Computed values

- rhombohedral barium titanate, H_{O}, site fraction 1/21: r2SCAN meta-GGA theoretical width of the largest electronic gap close to E_F 2.345 eV, theoretical gap between the highest occupied and lowest unoccupied levels 0.000 eV [experimental value: undoped BaTiO3 (P4mm): band gap = 3.2 eV]
- AgGa2AsSe2 [I-4m2]: HSE12s theoretical width of the largest electronic gap close to E_F 0.987 eV, theoretical gap between the highest occupied and lowest unoccupied levels 0.987 eV
- Sr3Sc2Cu2O5Se2 [I4/mmm], Sb_{Se}, site fraction 1/4: r2SCAN meta-GGA theoretical width of the largest electronic gap close to E_F 1.795 eV, theoretical gap between the highest occupied and lowest unoccupied levels 0.000 eV [experimental value: undoped Sr3Sc2Cu2O5Se2 (I4/mmm): band gap = 2.9 eV]
- barium zirconate [I4/mcm]: HSE12s theoretical width of the largest electronic gap close to E_F 4.965 eV, theoretical gap between the highest occupied and lowest unoccupied levels 4.965 eV [experimental value: BaZrO3 (cubic perovskite, Pm-3m): band gap = 4.8 eV (powder, UV-visible spectroscopy)]
- Cd2Zn2SeTe3 [P-4m2], Mg_{Cd}, site fraction 1/8: HSE12 theoretical width of the largest electronic gap close to E_F 2.029 eV, theoretical gap between the highest occupied and lowest unoccupied levels 2.029 eV
- K2PdSe2 [C2/m], I_{Se}, site fraction 1/14: r2SCAN+D3(BJ)-ATM theoretical width of the largest electronic gap close to E_F 0.890 eV, theoretical gap between the highest occupied and lowest unoccupied levels 0.000 eV
- AgCuCdSiSe4 [I-4], Zn substituting for Cd, 1 in 4: M11 theoretical width of the largest electronic gap close to E_F 5.901 eV, theoretical gap between the highest occupied and lowest unoccupied levels 5.901 eV
- Mg3Cd2Zn3O8 [Pm], Va_{O}^{0} (site 5 of 8), 32-site supercell: HISS theoretical width of the largest electronic gap close to E_F 3.036 eV, theoretical gap between the highest occupied and lowest unoccupied levels 3.036 eV
- OsRuP4 [P2/m]: DD-RSH-CAM theoretical width of the largest electronic gap close to E_F 1.050 eV, theoretical gap between the highest occupied and lowest unoccupied levels 1.050 eV
- InGa2N3 [Pmn21]: RS-DDH theoretical width of the largest electronic gap close to E_F 1.481 eV, theoretical gap between the highest occupied and lowest unoccupied levels 1.481 eV
- GeSi7 [Pmma], Si_{Ge}^{0}, 32-site supercell: evGW0@PBEsol theoretical width of the largest electronic gap close to E_F 0.756 eV, theoretical gap between the highest occupied and lowest unoccupied levels 0.756 eV
- pyrochlore calcium pyroantimonate, Ca_{Sb}^{0}, 44-site supercell: DD-r2SCANH theoretical width of the largest electronic gap close to E_F 1.849 eV, theoretical gap between the highest occupied and lowest unoccupied levels 1.158 eV, total magnetic moment per cell 3 Bohr magnetons, max. atomic spin moment m_s 0.847 Bohr magnetons [experimental value: undoped Ca2Sb2O7 (Imma): band gap = 4.02 eV]